Within PBE, SrGa2 [P6/mmm] (+1.6% uniaxial strain along [1-100], other dimensions held) is found to have a N(E) within ~0.2 eV of EF of 0.457 states/eV per atom and an average electron speed at the Fermi level of 5.342 10⁵ m/s.
Within r²SCAN, Ca4Mn6MoO16 [Fmm2] is found to have a magnetic moment per atom of 0.0 μB per atom.
hexagonal Se2 Te2 V1 W1 [No. 187] was studied in LDA, where its N(E) within ~0.2 eV of EF equals 0.431 states/eV per atom, its degree of spin polarisation around EF equals -12.05 % and its maximum local spin moment equals 0.683 Bohr magnetons.
As measured, Ni (Fm-3m) has an ordered moment of 0.6 μB (for Ni, reduced to saturation at 0 K). Within r²SCAN, cubic Ni [No. 225] is found to have a N(E) within ~0.2 eV of EF of 1.285 states/eV per atom, an average electron speed at the Fermi level of 3.426 10⁵ m/s, a degree of spin polarisation around EF of -77.56 % and a maximum local spin moment of 0.720 Bohr magnetons.
Within RPBE, GaAlO3 [R3c] (remark: doubtful: it includes the strain energy of another functional's geometry) is found to have an E_form of -2.2 eV per atom.
Sc3Al [P63/mmc] was studied in PET-OMAD-S (machine-learned potential), where its average volume per atom equals 21 Å3/atom.
Within PET-MAD-S 1.6+D3(BJ) (machine-learned potential), AlGa3O6 [Cm] (-0.75% biaxial strain in the (001) plane) is found to have a strain energy per atom of 1.299 meV per atom and an average in-plane stress (σxx + σyy)/2 (tensile > 0) of -2.777 GPa.
rhombohedral Al2 C1 S1 [No. 160] was studied in PBE, where its theoretical minimum direct band gap equals 1.822 eV.